Simulation summary

Compound	Space group	Method	Volume [Å³ per atom]	experiment
hexagonal GaSrC3	P6/mmm, hexagonal	DFT (r2SCAN)	15	-
Ag3HgVO4	R3m	DFT (r2SCAN)	18	-
LiCd	P-6m2	DFT (r2SCAN)	19	-
tetragonal Zn4Cd2Ba	I4/mmm, tetragonal	DFT (r2SCAN)	21	-
monoclinic Ti2Bi2O7	P2_1, monoclinic	r2SCAN+U	13	-
Li2CoSi3	P63/mmc	DFT (r2SCAN)	13	-
CsZnTh2SbTe4	I4/mcm	DFT (r2SCAN)	34	-
Li2Ti3Pd2AuIn3	I-4m2	DFT (r2SCAN)	17	-
orthorhombic Sn3La2Pb3S12	Pmc2_1, orthorhombic	r2SCAN+rVV10	24	-
monoclinic HfAu2MgS4	P2/m, monoclinic	hybrid DFT (HSE06)	23	-
tetragonal Mn2MgNaGeAs	P4mm, tetragonal	DFT (r2SCAN)	19	-
KTaTe3	Pnma	DFT (r2SCAN)	33	KTaTe3 (P21/c): volume = 33.06 Å³/atom (293 K, diffraction)